DFT results

Si3Ge5 [P-43m]
functional: MACE-MPA-0 (machine-learned potential)
cell volume per atom: 22.0 Å^3/atom

MgZnO2 [P3m1, trigonal], +3% (11-20) biaxial strain
functional: rigid-ion Morse (force field)
cell volume per atom: 12.2 Å^3/atom

RbKAs2F12 [P-1]
functional: MACE-MPA-0 (machine-learned potential)
cell volume per atom: 16.6 Å^3/atom

Re3B [Cmcm, orthorhombic]
functional: r²SCAN
cell volume per atom: 12.3 Å^3/atom
experimental value: volume = 12.21 Å³/atom (diffraction)

HfV3Si8 [Amm2]
functional: GGA-PBEsol
cell volume per atom: 13.6 Å^3/atom

W2TiRuO8 [Pm, monoclinic], +1.5% (001) biaxial strain
functional: GGA-PBE
cell volume per atom: 11.2 Å^3/atom

CoPtNi2Si4 [Pm], -2% biaxial strain in the (001) plane
functional: r²SCAN
cell volume per atom: 12.3 Å^3/atom

RuAl2 [I4/mmm], at 5 GPa
functional: GGA-PBEsol
cell volume per atom: 13.4 Å^3/atom